Calculated properties

C4H10N2S4 (P2_1/c) | HSE06+D3(BJ) | atomic volume: 12.2 Å3/atom
ZrCo5 (F-43m), -2.4% uniaxial strain along [111] | SevenNet-l3i5 (machine-learned potential) | atomic volume: 12.7 Å3/atom
La1 Sn1 (Pm-3m) | WC | atomic volume: 29.8 Å3/atom
In1 S2 Sc1 (R-3m) | PET-MAD-S 1.6 (machine-learned potential) | atomic volume: 22.9 Å3/atom
TiMoSe2Te2 (C2/m) | vdW-DF2 | atomic volume: 27.4 Å3/atom
S3 Si2 (R-3) | rev-vdW-DF2 | atomic volume: 20.1 Å3/atom
Fe1 Ge1 Ir1 Mo1 (F-43m) | OFR2 (remark: not the ground state) | atomic volume: 13.7 Å3/atom
Ir1 Ni3 Ru4 (P2/m) | vdW-DF3-opt2 | atomic volume: 12.7 Å3/atom
Be1 Se1 (P6_3/mmc), pressure: 6 GPa | GFN1-xTB (tight binding) | atomic volume: 14.3 Å3/atom
Al4 Ga1 N2 Sb3 (R3m) | DFT (PBEsol) | atomic volume: 21.0 Å3/atom
Ir7 Zr1 (Fm-3m) | HSEsol | atomic volume: 14.4 Å3/atom
Mg2 O8 Sb2 Sr1 (P-3) | AM05 | atomic volume: 17.7 Å3/atom
Ag1 K5 O2 Pd1 (P4/mmm), +2% axial strain in the [001] direction | GAM | atomic volume: 31.6 Å3/atom
C1 Ge3 Pb1 Si3 (P3m1) | PET-OMAD-S (machine-learned potential) | atomic volume: 20.5 Å3/atom
Cu2 S1 Y2 (P-6m2) | OFR2 | atomic volume: 20.0 Å3/atom
Pt4 S10 Sn1 (C2/m), pressure: 4.5 GPa | PET-OMAD-S+D3(BJ) (machine-learned potential) | atomic volume: 16.1 Å3/atom
Al1 Ir6 Ti5 (Immm) | MACE-MPA-0 (machine-learned potential) | atomic volume: 14.8 Å3/atom
Ge2Si2C (Imm2), at 12 GPa | DFT (PBEsol) | atomic volume: 15.4 Å3/atom
As4 B1 Ga4 Sb1 (R3m) | MACE-MPA-0 (machine-learned potential) | atomic volume: 22.8 Å3/atom
Mg1 O6 Sn1 Zn4 (P3) | DFT (PBEsol) | atomic volume: 12.9 Å3/atom
Bi3 Se4 (R-3m), +2% axial strain in the [0001] direction | GFN1-xTB (tight binding) (remark: doubtful: it relaxed to a cell whose proportions differ from the given one's by over 8%) | atomic volume: 26.1 Å3/atom; vs experiment: unstrained Bi3 Se4 (R-3m): volume 29.67 Å³/atom (diffraction)
Hf1 La1 N1 O2 (I2_12_12_1), pressure: 2.5 GPa | DFT (r2SCAN) | atomic volume: 13.6 Å3/atom
Al1 Co1 Pt1 Ti1 (F-43m), -1.2% axial strain in the [001] direction | DFT (PBEsol) | atomic volume: 13.6 Å3/atom
O1 P1 U1 (P4/nmm) | DFT (PBEsol) | atomic volume: 14.2 Å3/atom
Ge4 Ni3 Y2 Zn1 (P-4m2), pressure: 4 GPa | hybrid DFT (HSE06) | atomic volume: 15.7 Å3/atom
Mn1 O3 Ti1 (R3c), pressure: 7.5 GPa | DFT (r2SCAN) | atomic volume: 10.3 Å3/atom; vs experiment: Mn1 O3 Ti1 (R-3) at ambient pressure: volume 10.89 Å³/atom (diffraction)
SrCuSe2 (Cmcm), +1.2% biaxial strain in the (001) plane | SevenNet-l3i5 (machine-learned potential) | atomic volume: 27.2 Å3/atom
ordered In0.25Al0.75P (Amm2), ε_biax = +2% in the (100) plane | DFT (PBEsol) | atomic volume: 22.2 Å3/atom
rock-salt MgS (Fm-3m) | PET-MAD-S 1.6 (machine-learned potential) | atomic volume: 17.6 Å3/atom; vs experiment: volume 17.61 Å³/atom (diffraction)
B2 RuAl | PET-OMAD-S (machine-learned potential) | atomic volume: 13.2 Å3/atom; vs experiment: volume 13.39 Å³/atom (diffraction)
ordered Ge0.75Sn0.25Se0.5Te0.5 (P4mm), -0.8% axial strain in the [110] direction | DFT (PBEsol) | atomic volume: 25.1 Å3/atom
Ga1 Mg1 Pt1 (P-62m) | DFT (r2SCAN) | atomic volume: 16.8 Å3/atom